Simulation summary

According to r2SCAN, AlNiRuTi (space group F-43m, No. 216) has an average volume per atom of 13.2 Å^3/atom. At the LDA level, NiCoGe4 (space group R-3m, No. 166) (under 7.5 GPa) shows an average volume per atom of 13.6 Å^3/atom. At the MACE-MPA-0 (machine-learned potential) level, GaInS2Se (space group Cm, No. 8) (under biaxial strain of +2.25% in the (001) plane) shows an average volume per atom of 27.3 Å^3/atom. At the LDA level, SnPb2STe2 (space group P3m1, No. 156) (under biaxial strain of +0.8% in the (0001) plane) shows an average volume per atom of 29.3 Å^3/atom. At the HSE06 level, ordered Ge0.625Si0.375 (space group R3m, No. 160) (uniaxial [11-20] strain of +1.2%) shows an average volume per atom of 21.9 Å^3/atom. According to PBEsol+D3(BJ)-ATM, ordered Al0.5In0.5O (space group I4mm, No. 107) has an average volume per atom of 14.8 Å^3/atom. At the SevenNet-l3i5 (machine-learned potential) level, Ta2IrAl3 (space group P63/mmc) shows an average volume per atom of 15.6 Å^3/atom. At the B3PW91 level, PtMgO3 (space group R3c, No. 161) shows an average volume per atom of 10.5 Å^3/atom. According to r2SCAN, ZnAg4La (space group Cmmm, No. 65) has an average volume per atom of 20.6 Å^3/atom. According to MS-B86bl, GaNi2Ti3 (space group P4/mmm, No. 123) has an average volume per atom of 14.2 Å^3/atom. According to PBEsol, 3C-silicon carbide (space group F-43m, No. 216) has an average volume per atom of 10.3 Å^3/atom. Experiment gives it a volume of 10.35 Å³/atom (diffraction). According to Buckingham (force field), titanium dioxide (TiO2) (space group Pna2_1, No. 33) (uniaxial [010] strain of +2%) has an average volume per atom of 25.5 Å^3/atom. Experimentally, unstrained TiO2 (P42/mnm) has a volume of 10.38 Å³/atom (diffraction).